Relaxed structures from a DFT study of interstitial Mn in WS2 (P63/mmc)

They can include metastable forms and reference structures, such as a clean host or a free molecule. Learned potentials proposed many of the starting structures, and made any amorphous part.

A periodic cell (MnS36W18, charge -3), relaxed in HSE06 with forces of up to 0.13 eV/Å left:
55
Lattice="9.5115 0 0 4.7557 8.2372 0 0 0 12.4942" pbc="T T T"
Mn 3.16 1.825 0.555
S 1.541 0.894 1.49
S 4.791 0.911 1.495
S 3.182 3.689 1.495
S 7.923 0.936 1.61
S 6.341 3.662 1.583
S 9.518 3.66 1.584
S 4.768 6.398 1.607
S 7.928 6.414 1.585
S 11.095 6.404 1.609
W 3.163 1.828 3.135
W 7.925 4.575 3.137
W 12.68 7.318 3.136
W 9.511 1.847 3.157
W 6.327 1.853 3.156
W 4.767 4.555 3.155
W 11.085 4.556 3.153
W 6.355 7.312 3.157
W 9.49 7.316 3.154
S 1.598 0.923 4.689
S 4.739 0.922 4.687
S 7.922 0.91 4.691
S 3.169 3.646 4.69
S 6.352 3.668 4.702
S 9.503 3.665 4.697
S 4.751 6.408 4.691
S 7.925 6.4 4.695
S 11.101 6.41 4.685
S 3.171 1.832 7.811
S 6.35 1.839 7.8
S 9.502 1.833 7.798
S 4.77 4.575 7.804
S 7.932 4.577 7.826
S 11.087 4.577 7.805
S 6.336 7.311 7.795
S 9.514 7.311 7.801
S 12.681 7.321 7.817
W 1.578 0.909 9.337
W 4.768 0.91 9.339
W 3.172 3.675 9.345
W 7.928 0.925 9.36
W 9.528 3.65 9.363
W 6.343 3.658 9.361
W 4.767 6.405 9.358
W 7.926 6.43 9.359
W 11.093 6.404 9.354
S 6.324 1.824 10.909
S 9.528 1.814 10.914
S 4.747 4.567 10.908
S 7.931 4.58 10.903
S 11.108 4.57 10.911
S 6.338 7.341 10.913
S 9.512 7.336 10.908
S 12.68 7.32 10.904
S 3.161 1.829 10.982

A periodic cell (MnS36W18, charge -3), relaxed in HSE06 with forces of up to 0.22 eV/Å left:
55
Lattice="9.5115 0 0 4.7557 8.2372 0 0 0 12.4942" pbc="T T T"
Mn 3.167 1.84 0.492
S 1.484 0.864 1.574
S 4.867 0.864 1.561
S 6.356 3.67 1.601
S 9.508 3.663 1.635
S 3.179 3.786 1.566
S 7.925 6.399 1.635
S 11.089 6.401 1.649
S 7.925 0.936 1.668
S 4.768 6.398 1.663
W 3.171 1.824 3.161
W 6.342 1.894 3.205
W 9.5 1.855 3.211
W 4.814 4.548 3.203
W 7.915 4.567 3.188
W 11.049 4.586 3.215
W 6.353 7.3 3.209
W 9.496 7.273 3.212
W 12.662 7.309 3.191
S 1.605 0.925 4.724
S 4.743 0.912 4.713
S 7.915 0.915 4.739
S 3.166 3.647 4.712
S 4.753 6.401 4.739
S 6.361 3.673 4.783
S 9.492 3.66 4.756
S 7.915 6.39 4.753
S 11.094 6.405 4.75
S 9.488 1.83 7.743
S 11.059 4.594 7.729
S 9.517 7.261 7.721
S 3.21 1.846 7.798
S 6.345 1.845 7.77
S 4.77 4.588 7.767
S 7.933 4.574 7.784
S 6.34 7.316 7.756
S 12.677 7.321 7.772
W 4.829 0.79 9.296
W 1.546 0.923 9.278
W 7.926 0.925 9.316
W 9.53 3.65 9.319
W 6.351 3.68 9.323
W 3.122 3.77 9.299
W 4.763 6.413 9.316
W 7.949 6.42 9.316
W 11.069 6.388 9.315
S 3.208 1.843 10.757
S 6.332 1.832 10.857
S 9.516 1.812 10.875
S 4.752 4.586 10.861
S 7.934 4.576 10.865
S 11.071 4.589 10.899
S 6.338 7.349 10.857
S 9.518 7.276 10.905
S 12.676 7.32 10.864

A periodic cell (MnS36W18, charge -1), relaxed in HSE06 with forces of up to 0.13 eV/Å left:
55
Lattice="9.5115 0 0 4.7557 8.2372 0 0 0 12.4942" pbc="T T T"
Mn 3.136 1.817 0.517
S 1.569 0.911 1.55
S 7.932 0.93 1.595
S 4.74 0.95 1.565
S 3.191 3.631 1.563
S 6.334 3.66 1.585
S 9.522 3.662 1.591
S 4.766 6.406 1.593
S 7.931 6.415 1.59
S 11.1 6.407 1.594
W 6.336 1.831 3.136
W 4.75 4.57 3.135
W 7.922 4.572 3.127
W 11.098 4.567 3.145
W 6.338 7.316 3.144
W 9.506 7.325 3.141
W 12.681 7.32 3.131
W 3.163 1.819 3.216
W 9.505 1.833 3.15
S 1.564 0.903 4.708
S 4.778 0.905 4.703
S 7.923 0.912 4.686
S 3.173 3.679 4.705
S 6.346 3.665 4.681
S 9.507 3.672 4.684
S 4.751 6.407 4.684
S 7.933 6.401 4.68
S 11.104 6.411 4.679
S 3.17 1.831 7.807
S 6.352 1.839 7.801
S 9.504 1.836 7.804
S 4.768 4.578 7.804
S 7.928 4.576 7.822
S 11.084 4.579 7.803
S 6.34 7.311 7.803
S 9.51 7.307 7.801
S 12.682 7.321 7.814
W 1.58 0.912 9.343
W 4.773 0.908 9.335
W 3.174 3.679 9.339
W 7.93 0.924 9.359
W 6.343 3.661 9.364
W 9.52 3.659 9.363
W 4.765 6.406 9.358
W 7.929 6.418 9.363
W 11.095 6.406 9.354
S 3.182 1.831 10.903
S 6.33 1.82 10.905
S 9.521 1.819 10.908
S 4.745 4.571 10.906
S 7.927 4.577 10.91
S 11.106 4.573 10.905
S 6.337 7.334 10.908
S 9.515 7.331 10.904
S 12.679 7.319 10.903

A periodic cell (MnS36W18, charge -1, net moment 2 μB), relaxed in HSE06 with forces of up to 0.19 eV/Å left:
55
Lattice="9.5115 0 0 4.7557 8.2372 0 0 0 12.4942" pbc="T T T"
Mn 3.158 1.827 0.513
S 1.46 0.847 1.568
S 4.868 0.863 1.57
S 6.348 3.666 1.634
S 9.503 3.665 1.624
S 3.181 3.784 1.57
S 4.759 6.402 1.647
S 7.925 6.396 1.624
S 11.099 6.407 1.637
S 7.922 0.924 1.652
W 3.172 1.832 3.161
W 9.492 1.85 3.198
W 6.35 1.851 3.202
W 4.777 4.577 3.201
W 7.926 4.574 3.182
W 11.073 4.574 3.187
W 6.348 7.295 3.196
W 9.498 7.299 3.188
W 12.675 7.315 3.186
S 1.604 0.926 4.712
S 4.739 0.918 4.715
S 7.928 0.916 4.744
S 3.166 3.648 4.716
S 6.355 3.669 4.749
S 9.506 3.667 4.741
S 4.761 6.41 4.742
S 7.928 6.399 4.74
S 11.088 6.402 4.733
S 3.172 1.831 7.767
S 6.355 1.837 7.763
S 9.496 1.834 7.761
S 4.772 4.582 7.763
S 7.93 4.577 7.789
S 11.083 4.584 7.763
S 6.335 7.306 7.761
S 9.516 7.306 7.762
S 12.68 7.32 7.783
W 1.56 0.901 9.291
W 4.787 0.897 9.294
W 7.929 0.923 9.326
W 3.172 3.698 9.294
W 6.342 3.66 9.325
W 9.525 3.654 9.327
W 4.764 6.406 9.325
W 7.929 6.424 9.325
W 11.093 6.405 9.323
S 3.167 1.829 10.8
S 6.332 1.825 10.873
S 9.521 1.819 10.876
S 4.749 4.571 10.872
S 7.929 4.578 10.872
S 11.105 4.573 10.875
S 6.336 7.334 10.874
S 9.514 7.329 10.875
S 12.68 7.319 10.876

A periodic cell (MnS36W18, charge -1, net moment 2 μB), relaxed in HSE06:
55
Lattice="9.5115 0 0 4.7557 8.2372 0 0 0 12.4942" pbc="T T T"
S 1.578 0.909 1.629
S 4.753 0.932 1.612
S 7.92 0.932 1.631
S 3.179 3.656 1.614
S 6.332 3.658 1.614
S 9.511 3.684 1.599
S 4.766 6.396 1.641
S 7.944 6.402 1.599
S 11.093 6.411 1.621
W 3.185 1.839 3.179
W 6.321 1.838 3.179
W 9.492 1.884 3.183
W 4.753 4.555 3.179
W 7.926 4.582 3.166
W 11.098 4.566 3.163
W 6.389 7.28 3.191
W 9.498 7.336 3.167
W 12.664 7.327 3.183
S 1.578 0.917 4.714
S 4.755 0.927 4.73
S 7.923 0.927 4.724
S 3.173 3.661 4.73
S 6.337 3.662 4.729
S 9.51 3.69 4.727
S 4.755 6.408 4.72
S 7.952 6.396 4.741
S 11.088 6.409 4.714
S 6.316 1.844 7.748
S 3.179 1.829 7.775
S 9.511 1.83 7.77
S 4.757 4.548 7.761
S 7.928 4.574 7.758
S 11.094 4.573 7.756
S 6.344 7.31 7.767
S 9.511 7.312 7.757
S 12.689 7.32 7.776
W 1.603 0.913 9.306
W 4.771 0.904 9.321
W 7.877 0.959 9.298
W 3.17 3.674 9.325
W 6.34 3.657 9.322
W 9.515 3.683 9.309
W 4.774 6.35 9.307
W 7.948 6.397 9.308
W 11.079 6.394 9.305
S 9.502 1.846 10.846
S 3.175 1.827 10.866
S 6.323 1.837 10.89
S 4.757 4.554 10.893
S 7.934 4.579 10.874
S 11.088 4.582 10.874
S 6.353 7.304 10.855
S 9.515 7.305 10.873
S 12.683 7.325 10.862
Mn 14.258 8.224 12.48

A periodic cell (MnS36W18, charge +2, net moment 5 μB), relaxed in DD-RSH-CAM:
55
Lattice="9.5115 0 0 4.7557 8.2372 0 0 0 12.4942" pbc="T T T"
S 4.728 0.944 1.614
S 1.575 0.954 1.648
S 7.882 0.955 1.642
S 3.143 3.689 1.614
S 6.314 3.689 1.611
S 9.483 3.694 1.618
S 4.729 6.408 1.647
S 7.901 6.433 1.618
S 11.065 6.433 1.618
W 3.156 1.864 3.17
W 6.292 1.863 3.168
W 9.478 1.866 3.184
W 4.723 4.577 3.171
W 7.891 4.598 3.166
W 11.066 4.598 3.166
W 6.319 7.338 3.186
W 9.479 7.348 3.166
W 12.639 7.339 3.183
S 1.566 0.948 4.717
S 4.729 0.946 4.721
S 7.89 0.947 4.718
S 3.144 3.686 4.723
S 6.312 3.685 4.723
S 9.483 3.695 4.721
S 4.727 6.423 4.719
S 7.904 6.431 4.721
S 11.064 6.431 4.72
S 3.173 1.827 7.76
S 6.334 1.828 7.759
S 9.511 1.836 7.762
S 4.754 4.564 7.76
S 7.925 4.574 7.758
S 11.093 4.572 7.758
S 6.348 7.312 7.763
S 9.508 7.314 7.759
S 12.671 7.311 7.763
W 1.599 0.92 9.298
W 4.759 0.911 9.315
W 7.919 0.921 9.295
W 3.171 3.661 9.314
W 6.346 3.661 9.314
W 9.514 3.682 9.309
W 4.76 6.393 9.296
W 7.946 6.396 9.312
W 11.081 6.395 9.311
S 9.508 1.852 10.833
S 6.356 7.303 10.839
S 12.662 7.304 10.833
S 3.172 1.826 10.863
S 6.337 1.826 10.862
S 4.754 4.565 10.863
S 7.924 4.57 10.87
S 11.095 4.57 10.866
S 9.51 7.315 10.866
Mn 9.497 0.011 12.487

A periodic cell (MnS36W18, charge +1, net moment 4 μB), relaxed in DD-RSH-CAM:
55
Lattice="9.5115 0 0 4.7557 8.2372 0 0 0 12.4942" pbc="T T T"
S 4.761 0.927 1.635
S 3.182 3.664 1.638
S 6.335 3.663 1.637
S 9.512 3.667 1.638
S 7.929 6.409 1.641
S 11.092 6.409 1.641
S 1.605 0.934 1.666
S 7.914 0.931 1.661
S 4.758 6.39 1.66
W 3.189 1.84 3.199
W 6.324 1.837 3.203
W 9.509 1.845 3.207
W 4.753 4.571 3.204
W 7.918 4.569 3.187
W 11.097 4.567 3.186
W 6.344 7.319 3.207
W 9.503 7.334 3.187
W 12.673 7.318 3.206
S 1.594 0.926 4.747
S 4.758 0.921 4.749
S 3.178 3.666 4.748
S 6.335 3.665 4.748
S 9.513 3.674 4.74
S 7.934 6.405 4.74
S 11.086 6.404 4.738
S 7.924 0.922 4.75
S 4.758 6.411 4.753
S 3.181 1.833 7.749
S 6.332 1.833 7.748
S 9.509 1.826 7.734
S 4.754 4.563 7.747
S 7.932 4.572 7.74
S 11.088 4.571 7.739
S 6.343 7.315 7.737
S 9.508 7.317 7.738
S 12.673 7.311 7.74
W 1.593 0.92 9.281
W 4.764 0.904 9.3
W 7.923 0.918 9.281
W 3.17 3.671 9.302
W 6.349 3.668 9.3
W 9.513 3.665 9.284
W 4.758 6.392 9.28
W 7.943 6.4 9.285
W 11.078 6.397 9.289
S 3.175 1.829 10.847
S 6.338 1.829 10.847
S 9.509 1.846 10.828
S 4.755 4.57 10.849
S 6.352 7.307 10.826
S 12.661 7.304 10.82
S 7.932 4.575 10.851
S 11.085 4.573 10.85
S 9.506 7.31 10.853
Mn 4.753 8.235 12.491

A periodic cell (MnS36W18, net moment 3 μB), relaxed in DD-RSH-CAM with forces of up to 0.21 eV/Å left:
55
Lattice="9.5115 0 0 4.7557 8.2372 0 0 0 12.4942" pbc="T T T"
S 1.59 0.9 1.49
S 4.743 0.9 1.489
S 7.924 0.893 1.458
S 3.167 3.635 1.489
S 6.355 3.66 1.459
S 9.5 3.657 1.464
S 4.75 6.384 1.473
S 7.923 6.379 1.47
S 11.082 6.381 1.482
W 3.163 1.81 3.037
W 6.361 1.838 3.003
W 9.475 1.834 3.007
W 11.068 4.548 3.018
W 4.778 4.551 3.015
W 7.923 4.56 3.032
W 6.337 7.267 3.016
W 9.492 7.278 3.024
W 12.669 7.3 3.027
S 1.421 0.822 4.609
S 4.91 0.835 4.614
S 7.917 0.907 4.564
S 6.351 3.648 4.582
S 9.5 3.646 4.585
S 3.175 3.723 4.586
S 4.75 6.381 4.569
S 7.919 6.381 4.595
S 11.093 6.381 4.573
Mn 3.161 1.695 5.806
S 6.341 1.832 7.893
S 9.539 1.828 7.894
S 4.764 4.578 7.891
S 7.942 4.585 7.891
S 11.115 4.58 7.892
S 6.351 7.344 7.892
S 9.527 7.342 7.893
S 12.692 7.329 7.885
S 3.182 1.857 8.055
W 7.941 0.933 9.439
W 6.356 3.668 9.44
W 9.536 3.664 9.441
W 4.777 6.414 9.436
W 7.942 6.432 9.441
W 11.106 6.414 9.437
W 1.566 0.906 9.493
W 4.808 0.91 9.489
W 3.189 3.724 9.486
S 3.184 1.845 11.017
S 6.373 1.848 11.011
S 9.502 1.844 11.012
S 4.792 4.601 11.008
S 7.943 4.588 10.976
S 11.09 4.601 11.008
S 6.346 7.307 11.008
S 9.53 7.309 11.007
S 12.693 7.328 10.977

A periodic cell (MnS36W18, charge -1, net moment 4 μB), relaxed in DD-RSH-CAM:
55
Lattice="9.5115 0 0 4.7557 8.2372 0 0 0 12.4942" pbc="T T T"
S 4.763 0.933 1.632
S 3.193 3.656 1.646
S 6.321 3.655 1.644
S 9.514 3.678 1.63
S 7.935 6.404 1.636
S 11.085 6.405 1.643
S 1.6 0.927 1.665
S 7.92 0.933 1.661
S 4.755 6.395 1.651
W 3.193 1.833 3.213
W 6.332 1.831 3.216
W 9.505 1.865 3.211
W 4.752 4.576 3.227
W 7.919 4.569 3.19
W 11.101 4.557 3.19
W 6.351 7.305 3.206
W 9.499 7.347 3.192
W 12.672 7.325 3.209
S 7.941 6.401 4.75
S 11.078 6.402 4.741
S 1.583 0.919 4.751
S 4.762 0.922 4.765
S 7.934 0.923 4.763
S 3.177 3.661 4.763
S 6.33 3.659 4.759
S 9.513 3.687 4.75
S 4.755 6.422 4.761
S 3.188 1.835 7.748
S 6.323 1.835 7.733
S 9.512 1.819 7.726
S 4.758 4.547 7.736
S 7.936 4.578 7.729
S 11.089 4.577 7.722
S 6.334 7.316 7.728
S 9.506 7.313 7.722
S 12.686 7.321 7.742
W 1.592 0.916 9.278
W 4.772 0.889 9.296
W 7.908 0.947 9.281
W 3.165 3.683 9.298
W 6.346 3.66 9.298
W 9.518 3.663 9.262
W 4.768 6.363 9.277
W 7.937 6.407 9.273
W 11.071 6.401 9.275
S 3.181 1.832 10.843
S 9.515 1.847 10.836
S 7.945 4.582 10.844
S 11.074 4.582 10.844
S 6.35 7.307 10.824
S 12.664 7.313 10.817
S 6.328 1.833 10.86
S 4.755 4.554 10.862
S 9.505 7.302 10.856
Mn 14.255 8.23 12.483

A periodic cell (MnS36W18, charge -2, net moment 1 μB), relaxed in DD-RSH-CAM with forces of up to 0.16 eV/Å left:
55
Lattice="9.5115 0 0 4.7557 8.2372 0 0 0 12.4942" pbc="T T T"
Mn 3.168 1.829 0.431
S 1.454 0.845 1.639
S 4.881 0.842 1.622
S 6.343 3.676 1.639
S 3.172 3.803 1.62
S 7.911 0.926 1.69
S 9.496 3.659 1.651
S 4.768 6.398 1.67
S 7.925 6.394 1.654
S 11.103 6.407 1.655
W 3.213 1.85 3.214
W 6.331 1.884 3.235
W 9.48 1.856 3.233
W 4.79 4.58 3.235
W 7.916 4.569 3.211
W 11.055 4.584 3.22
W 6.35 7.283 3.232
W 9.506 7.273 3.224
W 12.679 7.297 3.214
S 1.615 0.932 4.739
S 4.757 0.898 4.761
S 7.914 0.914 4.77
S 3.16 3.668 4.759
S 6.356 3.682 4.801
S 9.495 3.667 4.777
S 4.765 6.408 4.783
S 7.928 6.388 4.777
S 11.093 6.4 4.771
S 3.193 1.84 7.74
S 6.372 1.839 7.733
S 9.494 1.835 7.731
S 4.779 4.582 7.742
S 11.048 4.601 7.707
S 6.332 7.3 7.725
S 9.516 7.278 7.717
S 7.928 4.583 7.756
S 12.675 7.317 7.752
W 4.834 0.845 9.249
W 1.554 0.89 9.248
W 3.117 3.76 9.247
W 7.934 0.913 9.3
W 6.369 3.659 9.3
W 9.517 3.67 9.3
W 4.757 6.41 9.298
W 7.927 6.421 9.298
W 11.081 6.395 9.299
S 3.196 1.841 10.678
S 6.34 1.821 10.844
S 9.528 1.819 10.846
S 4.744 4.564 10.83
S 7.926 4.585 10.854
S 11.079 4.58 10.871
S 6.334 7.338 10.851
S 9.51 7.316 10.864
S 12.677 7.314 10.858

A periodic cell (MnS36W18, charge -3), relaxed in DD-RSH-CAM with forces of up to 0.16 eV/Å left:
55
Lattice="9.5115 0 0 4.7557 8.2372 0 0 0 12.4942" pbc="T T T"
Mn 3.161 1.827 0.552
S 1.533 0.89 1.488
S 4.798 0.906 1.496
S 3.183 3.699 1.497
S 7.924 0.935 1.612
S 6.343 3.663 1.581
S 9.516 3.66 1.577
S 4.769 6.399 1.606
S 7.928 6.411 1.579
S 11.094 6.404 1.605
W 3.164 1.829 3.143
W 7.926 4.576 3.138
W 12.678 7.315 3.135
W 6.33 1.856 3.158
W 9.512 1.85 3.159
W 4.77 4.557 3.156
W 11.083 4.555 3.152
W 6.358 7.313 3.159
W 9.487 7.315 3.154
S 1.597 0.923 4.696
S 4.741 0.92 4.693
S 7.923 0.91 4.694
S 3.169 3.65 4.696
S 6.354 3.669 4.705
S 9.502 3.665 4.701
S 4.755 6.409 4.693
S 7.924 6.4 4.699
S 11.097 6.407 4.686
S 3.172 1.832 7.81
S 6.35 1.839 7.794
S 9.501 1.832 7.793
S 4.77 4.575 7.798
S 7.933 4.577 7.824
S 11.087 4.578 7.799
S 6.334 7.31 7.79
S 9.516 7.311 7.797
S 12.68 7.32 7.814
W 1.571 0.904 9.336
W 4.773 0.905 9.338
W 3.17 3.682 9.343
W 7.927 0.925 9.359
W 9.532 3.647 9.363
W 6.342 3.656 9.359
W 4.767 6.404 9.358
W 7.925 6.435 9.359
W 11.091 6.402 9.353
S 6.323 1.825 10.914
S 9.527 1.813 10.919
S 4.747 4.566 10.912
S 7.931 4.581 10.905
S 11.108 4.571 10.916
S 6.337 7.34 10.918
S 9.513 7.335 10.913
S 12.679 7.319 10.908
S 3.16 1.829 10.965

A periodic cell (MnS36W18, charge -3), relaxed in DD-RSH-CAM with forces of up to 0.15 eV/Å left:
55
Lattice="9.5115 0 0 4.7557 8.2372 0 0 0 12.4942" pbc="T T T"
Mn 3.131 1.816 0.423
S 4.863 0.845 1.641
S 6.348 3.664 1.649
S 9.5 3.693 1.632
S 3.169 3.797 1.639
S 7.951 6.386 1.619
S 1.451 0.839 1.691
S 7.919 0.927 1.675
S 4.762 6.399 1.682
S 11.115 6.411 1.654
W 3.2 1.837 3.215
W 6.353 1.85 3.232
W 9.433 1.924 3.236
W 4.785 4.57 3.233
W 7.94 4.596 3.211
W 11.049 4.598 3.224
W 6.408 7.214 3.236
W 9.509 7.264 3.221
W 12.662 7.327 3.215
S 1.577 0.911 4.716
S 4.75 0.9 4.756
S 7.914 0.916 4.783
S 3.153 3.659 4.755
S 6.358 3.668 4.791
S 9.492 3.7 4.8
S 4.75 6.408 4.771
S 7.956 6.379 4.811
S 11.105 6.41 4.776
S 3.199 1.847 7.75
S 6.379 1.841 7.724
S 9.484 1.843 7.718
S 4.782 4.578 7.739
S 11.042 4.605 7.698
S 6.338 7.297 7.726
S 9.521 7.267 7.706
S 7.921 4.577 7.755
S 12.681 7.316 7.755
W 4.856 0.828 9.246
W 1.54 0.904 9.236
W 7.929 0.923 9.296
W 6.363 3.651 9.299
W 9.514 3.672 9.297
W 3.105 3.782 9.252
W 4.765 6.403 9.299
W 7.939 6.412 9.295
W 11.076 6.39 9.295
S 3.202 1.846 10.673
S 6.34 1.821 10.847
S 9.528 1.823 10.85
S 4.75 4.563 10.838
S 6.34 7.343 10.84
S 7.921 4.58 10.852
S 11.068 4.588 10.879
S 9.515 7.307 10.865
S 12.68 7.314 10.85

A periodic cell (MnS36W18, charge -1), relaxed in DD-RSH-CAM with forces of up to 0.29 eV/Å left:
55
Lattice="9.5115 0 0 4.7557 8.2372 0 0 0 12.4942" pbc="T T T"
Mn 3.112 1.895 0.489
S 1.486 0.844 1.509
S 4.802 0.904 1.581
S 7.925 0.916 1.622
S 6.357 3.673 1.624
S 9.511 3.66 1.604
S 3.199 3.757 1.577
S 4.753 6.408 1.613
S 7.931 6.386 1.602
S 11.095 6.403 1.63
W 3.166 1.85 3.14
W 6.343 1.843 3.171
W 9.505 1.833 3.163
W 11.097 4.547 3.174
W 4.768 4.587 3.178
W 7.937 4.574 3.17
W 6.345 7.293 3.16
W 9.481 7.318 3.168
W 12.681 7.319 3.163
S 1.61 0.917 4.692
S 4.735 0.928 4.704
S 7.933 0.915 4.715
S 3.184 3.643 4.721
S 9.511 3.649 4.722
S 6.359 3.664 4.727
S 4.765 6.42 4.724
S 7.924 6.4 4.719
S 11.082 6.4 4.706
S 3.174 1.829 7.785
S 6.35 1.835 7.785
S 9.499 1.832 7.784
S 4.764 4.576 7.786
S 7.93 4.577 7.8
S 11.087 4.581 7.785
S 6.335 7.306 7.778
S 9.514 7.31 7.784
S 12.683 7.321 7.799
W 1.58 0.904 9.312
W 4.772 0.908 9.325
W 7.928 0.923 9.346
W 3.174 3.674 9.322
W 6.344 3.663 9.345
W 9.521 3.66 9.34
W 4.764 6.405 9.344
W 7.927 6.417 9.341
W 11.1 6.408 9.342
S 3.175 1.81 10.872
S 6.328 1.828 10.893
S 9.525 1.82 10.889
S 4.744 4.564 10.893
S 7.929 4.578 10.891
S 11.105 4.57 10.886
S 6.341 7.336 10.891
S 9.513 7.324 10.889
S 12.682 7.322 10.892

A periodic cell (MnS36W18, charge -1, net moment 2 μB), relaxed in DD-RSH-CAM with forces of up to 0.18 eV/Å left:
55
Lattice="9.5115 0 0 4.7557 8.2372 0 0 0 12.4942" pbc="T T T"
Mn 3.135 1.856 0.443
S 1.45 0.831 1.612
S 4.857 0.859 1.63
S 6.349 3.665 1.647
S 9.507 3.663 1.639
S 3.182 3.805 1.622
S 7.927 6.393 1.645
S 7.92 0.926 1.673
S 4.762 6.398 1.671
S 11.095 6.406 1.655
W 3.18 1.845 3.203
W 6.349 1.863 3.225
W 9.492 1.855 3.22
W 4.79 4.572 3.229
W 7.928 4.569 3.201
W 11.067 4.583 3.213
W 6.352 7.282 3.224
W 9.499 7.286 3.217
W 12.67 7.312 3.204
S 1.601 0.922 4.741
S 4.749 0.91 4.747
S 7.928 0.916 4.763
S 3.167 3.666 4.752
S 6.364 3.669 4.78
S 9.504 3.667 4.768
S 4.76 6.411 4.766
S 7.931 6.389 4.769
S 11.09 6.404 4.761
S 3.176 1.83 7.736
S 6.362 1.839 7.735
S 9.49 1.833 7.731
S 4.78 4.587 7.735
S 11.074 4.589 7.734
S 6.331 7.3 7.734
S 9.52 7.293 7.732
S 7.93 4.578 7.773
S 12.677 7.319 7.764
W 1.546 0.892 9.255
W 4.805 0.877 9.259
W 7.928 0.925 9.308
W 9.528 3.649 9.306
W 3.171 3.721 9.257
W 6.341 3.658 9.305
W 4.765 6.404 9.306
W 7.929 6.431 9.306
W 11.088 6.401 9.305
S 3.173 1.83 10.707
S 6.329 1.822 10.855
S 9.526 1.816 10.86
S 4.748 4.571 10.853
S 7.929 4.579 10.852
S 11.105 4.571 10.859
S 6.333 7.339 10.857
S 9.515 7.327 10.862
S 12.679 7.319 10.861

A periodic cell (MnS36W18, charge -1, net moment 2 μB), relaxed in DD-RSH-CAM:
55
Lattice="9.5115 0 0 4.7557 8.2372 0 0 0 12.4942" pbc="T T T"
S 4.753 0.929 1.618
S 7.911 0.942 1.643
S 3.179 3.658 1.618
S 6.336 3.66 1.615
S 9.51 3.683 1.606
S 4.761 6.385 1.648
S 7.944 6.402 1.607
S 11.098 6.41 1.628
S 1.591 0.916 1.651
W 3.185 1.847 3.186
W 6.321 1.845 3.186
W 9.49 1.883 3.194
W 4.754 4.546 3.191
W 7.926 4.583 3.174
W 11.099 4.562 3.173
W 6.382 7.279 3.198
W 9.502 7.333 3.175
W 12.667 7.336 3.194
S 1.581 0.917 4.722
S 4.754 0.926 4.739
S 7.919 0.932 4.739
S 3.172 3.66 4.743
S 6.341 3.661 4.743
S 9.508 3.69 4.739
S 4.752 6.403 4.732
S 7.951 6.398 4.75
S 11.093 6.408 4.725
S 6.318 1.841 7.739
S 4.759 4.548 7.748
S 7.925 4.575 7.743
S 11.095 4.575 7.743
S 9.512 7.312 7.748
S 3.174 1.83 7.764
S 9.514 1.836 7.757
S 6.348 7.305 7.75
S 12.686 7.32 7.766
W 1.6 0.904 9.294
W 4.766 0.906 9.313
W 7.885 0.959 9.29
W 3.168 3.676 9.314
W 6.341 3.657 9.313
W 9.512 3.693 9.297
W 4.777 6.352 9.295
W 7.947 6.39 9.302
W 11.081 6.387 9.3
S 9.506 1.854 10.84
S 6.359 7.296 10.845
S 12.671 7.318 10.838
S 3.169 1.829 10.858
S 6.323 1.837 10.881
S 4.757 4.555 10.884
S 7.93 4.577 10.874
S 11.088 4.579 10.87
S 9.515 7.308 10.868
Mn 14.258 8.226 12.485
